Computed values

rev-vdW-DF2 run on As6Hf4PbSn (space group I-42m) finished: volume = 21.0 Å³/atom
MACE-MPA-0 (machine-learned potential) run on La6LuO2Sc (space group Fm-3m), -0.5% isotropic strain within the (001) plane finished: volume = 27.1 Å³/atom
PET-OMAD-S (machine-learned potential) run on AgPdZn3 (space group C2/c), under 7.5 GPa finished: volume = 13.6 Å³/atom
PET-OMat-S (machine-learned potential) run on GaIn3N5Sc (space group R3m) finished: volume = 14.9 Å³/atom
DFT (r2SCAN) run on Al3Pt (space group Pmmn) finished: volume = 15.5 Å³/atom
B3LYP run on ilmenite NiO3Ti (space group R-3), uniaxial [0001] strain of -1% (remark: not the ground state) finished: volume = 10.3 Å³/atom; vs measured: unstrained NiO3Ti (R-3): volume 10.08 Å³/atom (diffraction)
HSE12 run on Ni3PbSn2 (space group R32) finished: volume = 17.3 Å³/atom
PET-MAD-S 1.6 (machine-learned potential) run on AlCsMo2O8 (space group P-3m1) finished: volume = 18.0 Å³/atom; vs measured: volume 17.87 Å³/atom (diffraction)
DFT (LDA) run on AsSn (space group P63/mmc) finished: volume = 27.4 Å³/atom
hybrid DFT (HSE06) run on As2Ga3InSb2 (space group Pmm2) finished: volume = 27.2 Å³/atom
PET-MAD-S 1.6 (machine-learned potential) run on Cd4S4TeZn (space group Imm2) finished: volume = 25.8 Å³/atom
DFT (PBEsol) run on Al2S3 (space group R-3) finished: volume = 17.5 Å³/atom
TPSSh run on AgF6HfK (space group P312) finished: volume = 19.2 Å³/atom
vdW-DF3-opt1 run on Li3SbS4 (space group I-42m) finished: volume = 21.3 Å³/atom
GAM run on Cl6CsNb (space group R-3), under 8 GPa finished: volume = 23.4 Å³/atom
SCAN+rVV10 run on Mg2Y (space group I4/mmm) finished: volume = 25.7 Å³/atom; vs measured: Mg2Y (P63/mmc): volume 25.47 Å³/atom (diffraction)